{"formula": "ErAuO2", "sg": "R-3m", "xc": "r²SCAN", "remark": "4f levels left out", "computed band-gap energy [eV]": 2.96}
{"formula": "Sr₃N₈", "sg": "P4/mmm, no. 123", "xc": "HSE", "computed band-gap energy [eV]": 1.14}
{"formula": "Sn₄In₇Zn₄MoSb₁₆", "sg": "P4̄, no. 81", "xc": "r2SCAN+rVV10", "maximum local magnetic moment [Bohr magnetons]": 2.00, "magnetization [T]": 0.03, "absolute spin polarisation at the Fermi level [%]": 96, "energetic preference for ferromagnetism over the lowest-lying alternative ordering [meV per magnetic atom]": 18}
{"formula": "Cd₂MgCaS₄", "sg": "Pc, no. 7", "xc": "r2SCAN+rVV10", "computed band-gap energy [eV]": 2.74}
{"formula": "In3W2Te3Se4", "sg": "P-6", "xc": "HSE", "computed minimum direct band gap [eV]": 1.44, "computed energy gap including spin-orbit interaction [eV]": 0.89}
{"formula": "SnIn₂Se", "sg": "I4̄2d, no. 122", "xc": "the study of doping limits (r2SCAN+rVV10, against HSE06's band edges)", "E_F − E_V at the p-type doping limit [eV]": 0.12}
{"formula": "Ir₃BiPb₂O₁₁", "sg": "Pn3̄, no. 201", "xc": "r²SCAN", "formation energy per atom [eV per atom]": -1.03}
{"formula": "RbMgAs", "sg": "P4/nmm", "xc": "r2SCAN+rVV10", "formation energy per atom [eV per atom]": -0.84}
{"formula": "TlFeCO₆Se(101̄3) surface", "sg": "P31c, no. 159", "xc": "r2SCAN+U+rVV10", "surface energy γ [J/m²]": 0.53}
{"formula": "Ru₇Ta₁₈", "sg": "I4/mmm, no. 139", "xc": "r²SCAN", "B_0 [GPa]": 238}
{"formula": "ScZn₂AgO₄", "sg": "P3̄m1, no. 164", "xc": "r²SCAN", "rigidity modulus [GPa]": 40, "Young's modulus [GPa]": 109}
{"formula": "Ni₇Co₁₂Li₂", "sg": "P2/m, no. 10", "xc": "r²SCAN", "average volume per atom [Å³ per atom]": 10.7}
{"formula": "Mg3NiO4", "sg": "P4/m", "xc": "r2SCAN+U", "rigidity modulus [GPa]": 30, "Young's modulus [GPa]": 81}
{"formula": "MoZr₄Ge₃", "sg": "I4/mcm, no. 140", "xc": "r²SCAN", "rigidity modulus [GPa]": 75, "Young's modulus [GPa]": 193}
{"formula": "LaBaS₂(101̄4) surface", "sg": "R3̄m, no. 166", "xc": "r²SCAN", "electron work function [eV]": 1.75}
{"formula": "LaK₂Sb₃O₁₀", "sg": "P23, no. 195", "xc": "r²SCAN", "magnetic moment per atom [Bohr magnetons per atom]": 0.00}
{"formula": "VSn₂LiRb₄O₇", "sg": "R3m, no. 160", "xc": "HSE", "computed band-gap energy [eV]": 3.14}
{"formula": "WCoP", "sg": "P-62m", "case": "(11-21) surface", "xc": "RPBE", "remark": "on the CoP side of (11−21), next to Co and W", "dissociative adsorption barrier of gas-phase N₂ (RPBE) [eV]": 0.37, "DFT-RPBE N₂ dissociation barrier relative to the adsorbed molecule [eV]": 1.08, "RPBE transition-state energy for N₂ dissociation [eV]": 0.37, "E_ads(dissociated N₂, adjacent fragments, RPBE) [eV]": -2.54}
{"formula": "Hf₃HSe₂", "sg": "Imm2, no. 44", "xc": "optB86b-vdW", "formation energy per atom [eV per atom]": -0.85}
{"formula": "ordered GeSe₁.₅S₀.₅", "sg": "C2, no. 5", "xc": "r2SCAN+rVV10", "magnetic moment per atom [Bohr magnetons per atom]": 0.00}
{"formula": "ScAg12", "sg": "Im-3", "case": "(111) surface", "xc": "r²SCAN", "surface energy γ [J/m²]": 0.97}
{"formula": "ATO-type AlPO₄", "xc": "HSE", "average volume per atom [Å³ per atom]": 18.0, "expt.": "AlPO4 (P3221): volume 12.88 Å³/atom (298 K, diffraction)"}
{"formula": "YBe2B13", "sg": "C2/m", "xc": "r2SCAN+rVV10", "B_0 [GPa]": 195}
{"formula": "FeRbO₃", "sg": "Pnma, no. 62", "xc": "r²SCAN", "average volume per atom [Å³ per atom]": 17.1}
{"formula": "AlPtY", "sg": "Pnma, no. 62", "xc": "HSE", "computed band-gap energy [eV]": 0.00}
{"formula": "β-NaFeO2-type MgSiN₂", "xc": "HSE06 with spin-orbit coupling where it matters, over all directions", "effective mass of electrons [m_0]": 0.37}
{"formula": "BiAs", "sg": "R32", "xc": "r2SCAN+D4", "formation energy per atom [eV per atom]": 0.05}
{"formula": "PdAg₂Rb₂Te₃(001) surface", "sg": "P2₁/m, no. 11", "xc": "RPBE", "RPBE molecular adsorption energy of O₂ [eV]": -0.44}
{"formula": "Pd₁₃Ge₂", "sg": "P1̄, no. 2", "xc": "r²SCAN", "magnetic moment per atom [Bohr magnetons per atom]": 0.00}
{"formula": "Ga₆La₄O₁₅", "sg": "Ima2, no. 46", "xc": "r2SCAN+rVV10", "average volume per atom [Å³ per atom]": 13.4, "expt.": "volume 13.54 Å³/atom (293 K, diffraction)"}
{"formula": "ordered Hg₀.₅Cd₀.₅O", "sg": "C2/m, no. 12", "xc": "HSE06+D3", "magnetic moment per atom [Bohr magnetons per atom]": 0.00}
{"formula": "K₈Zn₄Ge₄O₁₇", "sg": "P2₁, no. 4", "xc": "r²SCAN", "separation between the STH level and the top of the valence band [eV]": 2.72, "hole self-trapping energy [eV]": 1.27}